Formula, Symmetry, Case, lab value, Theory, Theoretical band-gap energy [eV]
BaZrN₂, "P4/nmm, #129", 8 GPa, "BaZrN2 (P4/nmm) at ambient pressure: band gap = 1.97 eV (polycrystal, optical absorption edge)", DFT (PBEsol), 0.83